Calculations on Li2BeF4 [P-3m1] (start: r²SCAN) with G0W0 from r2SCAN yield a smallest direct energy gap from single-shot GW with r²SCAN orbitals and eigenvalues of 14.02 eV and an offset of the smallest direct gap above the band gap in G0W0 starting from r2SCAN of 0.00 eV.

Calculations on RbInH2 [Cmcm] (start: r²SCAN) with G0W0 from r2SCAN yield a smallest direct energy gap from single-shot GW with r²SCAN orbitals and eigenvalues of 1.98 eV and an offset of the smallest direct gap above the band gap in G0W0 starting from r2SCAN of 0.02 eV.

With G0W0 from r2SCAN, we obtain for Li2HgSc2Te5 (lithium mercury scandium telluride) [No. 160] (start: r²SCAN) a smallest direct energy gap from single-shot GW with r²SCAN orbitals and eigenvalues of 1.87 eV and an offset of the smallest direct gap above the band gap in G0W0 starting from r2SCAN of 0.68 eV.

With G0W0 from r2SCAN, we obtain for Cs$_2$NbOBr$_5$ [I4mm] a smallest direct energy gap from single-shot GW with r²SCAN orbitals and eigenvalues of 3.84 eV and an offset of the smallest direct gap above the band gap in G0W0 starting from r2SCAN of 0.07 eV.

Measurements on LaWN3 (R3c) find a smallest direct gap of 2.2 eV (powder). With G0W0 from r2SCAN, we obtain for lanthanum tungsten nitride (LaWN$_3$) [Pna2$_1$] a smallest direct energy gap from single-shot GW with r²SCAN orbitals and eigenvalues of 1.40 eV and an offset of the smallest direct gap above the band gap in G0W0 starting from r2SCAN of 0.00 eV.